Simulation summary

* ordered Cd0.2Hg0.4Zn0.4Se [R3m]: HSE06 ΔE_f -0.60 eV atom⁻¹
* CuGePSe [R3m]: r2SCAN (remark: metallic, and in good metals electrons carry most of the heat; the lattice part leaves out scattering by electrons, so may be too high) lowest optical phonon frequency at Γ (imaginary shown as negative) 64.25 cm⁻¹, mean phonon thermal conductivity κ_ph at a temperature of 300 K 15.00 W/(m·K), phonon thermal conductivity perpendicular to the c-axis at 300 K 16.05 W/(m·K), lattice thermal conductivity (κ_xx + κ_yy + κ_zz)/3 at 300 K with one isotope per element 15.58 W/(m·K)
* Ag2GeS2Se2Zn [Fmm2]: AM05 ΔE_f -0.29 eV atom⁻¹
* MgPb4S5 [Immm]: HSE06 computed band gap 0.89 eV
* AlNi2Rh [P4/mmm], in the unit cell of Pt2RhAl: LDA D(E) averaged from about 0.2 eV below to about 0.2 eV above E_F 1.450 states/eV per atom, mean magnitude of the group velocity on the Fermi surface 2.268 10⁵ m/s, spin polarization near the Fermi level -11.45 %, largest atomic spin magnetic moment 0.222 Bohr magnetons
* F6In2Ti [C2/m], shear strain of +3% between the [001] and [010] directions: r2SCAN (remark: doubtful: it relaxed to a cell whose proportions differ from the given one's by over 8%; without LO-TO splitting) top zone-centre optical mode 595 cm⁻¹
* LaZnSi [I41md]: HSE03 mean atomic volume 22.6 Å^3/atom
* GaI4K2Na [P2/m]: PBEsol (remark: doubtful) average electron effective mass 0.48 m0
* Co3Sc2Zr [P4/mmm]: HSE06 computed band gap 0.00 eV
* AgCNO [Cmcm], ε_biax = +2% in the (100) plane: r²SCAN+D3(BJ) (remark: doubtful) lattice parameter a 3.509 angstrom, shortest O–neighbor distance in the first coordination shell 1.228 angstrom, maximum first-shell bond length around oxygen 1.228 angstrom; vs measured: AgCNO (Cmcm): a = 3.88, b = 10.752, c = 5.804 Å (crystal structure redetermination, on the paper's own axes)
* NaICl2 [R-3m]: LDA (VWN) average electron effective mass 0.78 m0
* ordered Ga0.5Al0.5P [P-4m2], ε_biax = -2.4% in the (110) plane: r2SCAN elastic strain energy 11.54 meV/atom, average in-plane stress (σ_xx + σ_yy)/2 (tensile > 0) -3.795 GPa
* Au4CuGa2Y [P4/mmm]: HSE06 D(E) averaged from about 0.2 eV below to about 0.2 eV above E_F 0.334 states/eV per atom
* Ga2H2STe [P1]: HSE06+D3(BJ) average electron effective mass 0.33 m0
* La2AlCd [P4/mmm]: PBEsol ΔE_f -0.33 eV atom⁻¹
* tin(II) sulfide [P63mc]: rVV10 computed band gap 0.28 eV; vs measured: SnS (herzenbergite, Pnma): band gap 1.1 eV (indirect)
* 3R-molybdenum(IV) sulfide [R3m]: LDA computed minimum direct energy gap 1.847 eV
* Ti4TaAg3 [P4/mmm]: AM05 D(E) averaged from about 0.2 eV below to about 0.2 eV above E_F 1.191 states/eV per atom
* FrGaTe2 [P63/mmc]: HSE06 computed band gap 0.45 eV
* AlBGaP3 [Imm2]: PBEsol lowest optical phonon frequency at Γ (imaginary shown as negative) 106.5 cm⁻¹
* Mo2Ta [Cmme]: PBEsol ΔE_f -0.05 eV atom⁻¹
* Ba2O5Sc2 [P4/mmm], pressure: 9 GPa: r2SCAN lowest optical phonon frequency at Γ (imaginary shown as negative) 97.61 cm⁻¹
* Co4NbNi [F-43m]: PBEsol ΔE_f -0.08 eV atom⁻¹
* GeRu5 [P2/m]: r²SCAN+SOC mean atomic volume 13.8 Å^3/atom